Simulation summary

rocksalt barium oxide in Fm-3m, no. 225; HSE06; calculated max. energy gap near E_F 3.298 eV; calculated HOMO-LUMO gap 3.298 eV; vs observed: band gap 4.0 eV (rocksalt)
wolframite-type nickel molybdate, Sn-for-Ni substitution (Sn_Ni), 1 in 4; HSE06 (remark: not the ground state; doubtful); calculated max. energy gap near E_F 1.547 eV; calculated HOMO-LUMO gap 0.561 eV; net spin magnetic moment per cell 4 μB; largest local magnetic moment (spin contribution) 1.697 μB; vs observed: undoped NiMoO4 (P2/c): band gap 1.7 eV (polycrystal, 295 K, optical reflectance edge)